Calculated properties

* monoclinic Y2Ir3Al9 in C2/c: r2SCAN average volume per atom 17 Å³/atom
* orthorhombic Ta3Rh5 in Cmmm: r2SCAN average volume per atom 15 Å³/atom
* hexagonal Y5Ga3 in P63/mcm: r2SCAN average volume per atom 27 Å³/atom; vs observed: Y5Ga3 (P4/ncc): volume 25.85 Å³/atom (diffraction)
* rhombohedral K3Pd3P2 in R-3m: r2SCAN average volume per atom 24 Å³/atom
* cubic LaRuP in P213: r2SCAN average volume per atom 21 Å³/atom
* tetragonal CoNi12Ga3 in P4/mmm: r2SCAN average volume per atom 11 Å³/atom
* orthorhombic V12MnGa3 in Pmmm: r2SCAN average volume per atom 13 Å³/atom
* tetragonal La4SiAs2 in I-42d: r2SCAN+rVV10 average volume per atom 28 Å³/atom
* cubic KTl2AlF6 in Fm-3m: r2SCAN average volume per atom 16 Å³/atom
* orthorhombic Rb2LiSrBr5 in Cmc21: r2SCAN+rVV10 average volume per atom 33 Å³/atom
* orthorhombic Zr7Co2Pd2 in Imm2: r2SCAN average volume per atom 20 Å³/atom
* tetragonal Li2BaU2S7 in I4/mmm: r2SCAN average volume per atom 24 Å³/atom
* monoclinic NaMgPdCl6 in C2/c: r2SCAN average volume per atom 24 Å³/atom
* orthorhombic V6Mn5Ge in Immm: r2SCAN average volume per atom 14 Å³/atom
* monoclinic Ba2PtP2 in C2/m: r2SCAN+rVV10 average volume per atom 26 Å³/atom
* Co2NiCu in R-3m: r2SCAN average volume per atom 11 Å³/atom
* trigonal Rb2SeO3 in P321: r2SCAN average volume per atom 22 Å³/atom
* cubic Ca6Sn2NSe in Fm-3m: r2SCAN+rVV10 average volume per atom 27 Å³/atom
* Rb2Ni(CO3)2 in R-3m: r2SCAN+U average volume per atom 13 Å³/atom
* Sc6NiGa5 in Cmmm: r2SCAN average volume per atom 18 Å³/atom
* BaCa5Zn6 in Cmmm: r2SCAN average volume per atom 26 Å³/atom
* orthorhombic Zr2InN in Cmcm: r2SCAN average volume per atom 17 Å³/atom
* rhombohedral Fr6PbF8 in R-3: r2SCAN average volume per atom 27 Å³/atom
* monoclinic Ba2PuO2(PO4)2 in C2/m: r2SCAN+U average volume per atom 16 Å³/atom